{"formula": "In3Al2GaN6", "sg": "Cm", "xc": "GGA-PBE", "volume per atom [Å³/atom]": 13.3}
{"formula": "trigonal ordered CdSe0.5Te0.5", "sg": "P3m1, No. 156", "xc": "GGA-PBE", "volume per atom [Å³/atom]": 32.9}
{"formula": "CoAs", "sg": "Pnma", "xc": "PET-MAD-S 1.6 (machine-learned potential)", "volume per atom [Å³/atom]": 13.1, "observed": "volume = 13.52 Å³/atom (diffraction)"}
{"formula": "orthorhombic Pb2Si2GeC3", "sg": "Fmm2, No. 42", "xc": "MACE-MPA-0 (machine-learned potential)", "volume per atom [Å³/atom]": 16.6}
{"formula": "WNbSi4", "sg": "I41/amd", "xc": "PET-MAD-S 1.6 (machine-learned potential)", "volume per atom [Å³/atom]": 13.9}
{"formula": "tetragonal CoF2 (cobaltous fluoride)", "sg": "P4_2/mnm, No. 136", "xc": "CHGNet 0.3.0 (machine-learned potential)", "volume per atom [Å³/atom]": 12.1, "observed": "volume = 11.69 Å³/atom (diffraction)"}
{"formula": "GeSn4SiN8", "sg": "Pm", "xc": "PET-OMat-S (machine-learned potential)", "volume per atom [Å³/atom]": 15.2}
{"formula": "monoclinic ordered Sn0.5Si0.5O2", "sg": "C2, No. 5", "xc": "rSCAN", "volume per atom [Å³/atom]": 17.6}
{"formula": "orthorhombic FeNiB2", "sg": "Amm2, No. 38", "xc": "PET-OMat-S (machine-learned potential)", "volume per atom [Å³/atom]": 7.9}
{"formula": "Pd3P2S8", "sg": "P-3m1", "xc": "PBE+D3(BJ)", "volume per atom [Å³/atom]": 22.3, "observed": "volume = 22.54 Å³/atom (diffraction)"}
{"formula": "monoclinic ordered Ge0.75Si0.25O2", "sg": "P2/m, No. 10", "xc": "rigid-ion Morse (force field)", "volume per atom [Å³/atom]": 9.1}
{"formula": "pseudobrookite-type dialuminium titanium pentaoxide", "xc": "GGA-PBEsol", "volume per atom [Å³/atom]": 10.2}
{"formula": "Ga6AsN5", "sg": "P31m", "xc": "PET-MAD-S 1.6 (machine-learned potential)", "volume per atom [Å³/atom]": 12.9}
{"formula": "triclinic Pd3PtSe4S4", "sg": "P-1, No. 2", "xc": "GGA-PBEsol", "volume per atom [Å³/atom]": 20.6}
{"formula": "wurtzite BeO", "sg": "P63mc", "xc": "Tersoff (force field)", "volume per atom [Å³/atom]": 7.4, "observed": "volume = 6.90 Å³/atom (diffraction)"}
{"formula": "B2 MgAg", "sg": "Pm-3m", "xc": "r²SCAN", "volume per atom [Å³/atom]": 18.0, "observed": "volume = 16.85 Å³/atom (diffraction)"}